First-principles data

## beryllium copper aluminum telluride Be2CuAlTe4 [I-42m, No. 121], pressure: 4.5 GPa
vdW-DF2 results
remark: without LO-TO splitting
maximum zone-center phonon frequency (no LO-TO splitting): 463 cm⁻¹

## tungsten phosphide WP2 [Cmc2_1, No. 36], under biaxial strain of +2% in the (100) plane
DFT (PBEsol) results
remark: without LO-TO splitting
maximum zone-center phonon frequency (no LO-TO splitting): 506 cm⁻¹
experiment: unstrained WP2 (Cmc21): highest zone-centre phonon 550 cm⁻¹ (single crystal, Raman scattering)

## calcium platinum boride CaPt3B [P4mm, No. 99]
hybrid DFT (HSE06) results
K0: 170 GPa

## scandium zirconium oxide ScZr3O [Pm-3m, No. 221]
DFT (r2SCAN) results
average volume per atom: 19 Å³ per atom

## Ti4AlC2Se [P-6m2, No. 187]
hybrid DFT (HSE06) results
DOS within ~0.2 eV of EF: 0.174 states/eV per atom

## TiP [Fm-3m]
hybrid DFT (HSE06) results
remark: without LO-TO splitting
maximum zone-center phonon frequency (no LO-TO splitting): 357 cm⁻¹

## scheelite-type CaMoO4 [I4_1/a, No. 88], under biaxial strain of -1% in the (001) plane
DFT (r2SCAN) results
remark: without LO-TO splitting
maximum zone-center phonon frequency (no LO-TO splitting): 899 cm⁻¹
experiment: unstrained CaMoO4 (I41/a): highest zone-centre phonon 877 cm⁻¹ (Raman spectroscopy)

## PtSe2Br6 [P-1, No. 2]
rev-vdW-DF2 results
remark: doubtful
electron band mass: 0.47 m0